At the HSE level, MgCdS2 in Cm, no. 8 shows a computed band-gap energy of 3.17 eV.
According to LAK, Pd3TeSe5 in R3 (remark: doubtful: it includes the strain energy of another functional's geometry) has a ΔEf of -0.16 eV/atom.
According to r2SCAN+rVV10, CrB in Cmcm, no. 63 has a volume of 8.2 Å³ per atom. Experimentally, CrB (Cmcm) has a volume of 8.55 Å³/atom (diffraction).
According to LAK, Pb3ZnTaNbO9 in P3m1 (remark: doubtful: it includes the strain energy of another functional's geometry) has a ΔEf of -2.28 eV/atom.
According to HSEsol, B2 RhAl in Pm-3m, no. 221 ((110) biaxial strain, ε = +1%) has a N(E) within ~0.2 eV of EF of 0.176 states/eV per atom and an average band velocity magnitude at EF of 8.086 10⁵ m/s.
At the HSE06+D3 level, CO2-III shows a lattice constant c of 6.563 Å, a calculated density of 1.605 g/cm³, a mean nearest-neighbor separation of 1.162 Å, a minimum distance from O to its nearest neighbors of 1.162 Å and a maximum first-shell O–neighbour separation r_max of 1.162 Å. Measurements on CO2 (solid, Pa-3) find a density of 1595.2 kg/m³ (173.15 K, solid at equilibrium with its vapour).
At the HSE level, Ti2Cu3 in I4/mmm, no. 139 shows a computed band-gap energy of 0.00 eV.
At the r²SCAN level, AuAgCl5 in C2/m (remark: doubtful: the cells may differ in a second way, such as a distortion that only some of them made, so their differences needn't come from the stated change) shows a volume of 28.4 Å³ per atom.
According to optB86b-vdW, alpha-NbO2 ((001) biaxial strain, ε = +1%) has a computed min. direct gap of 0.470 eV.
According to SG4, GeSn3TeSe3 in Imma, no. 74 (42% unlike-species pairs, Imma ordering) has a computed band-gap energy of 0.00 eV.
At the mTASK level, W2CoAg in Pmm2 (at 4 GPa) shows a N(E) within ~0.2 eV of EF of 0.710 states/eV per atom and an average band velocity magnitude at EF of 3.622 10⁵ m/s.
At the optB86b-vdW level, CsSnI2Br perovskite in P4/mmm (remark: doubtful: it includes the strain energy of another functional's geometry) shows an energy difference ΔE with respect to the Pmmm phase of -17.58 meV per atom.
At the r²SCAN level, InGaAs2 in Pmm2, no. 25 (remark: doubtful) shows an average band velocity magnitude at EF of 10.70 10⁵ m/s.
According to PET-MAD-S 1.6 (machine-learned potential), Mg2Cd2S2TeSe in P4/mmm (remark: without LO-TO splitting) has a highest optical phonon frequency at Γ of 278 cm⁻¹.
At the PET-MAD-S 1.6+D3(BJ) (machine-learned potential) level, Li7TaO6 in R3, no. 146 (applied [11-20]–[1-100] shear of +3%) shows a total energy per atom referenced to zero strain of 1.452 meV per atom and a shear stress of 1.713 GPa.
At the HSE06+D3 level, C10H4N4S4 in P21/c, no. 14 (at p = 2 GPa) shows a volume of 11.8 Å³ per atom. Experimentally, C10H4N4S4 (P21/c) at ambient pressure has a volume of 13.06 Å³/atom (291 K, diffraction).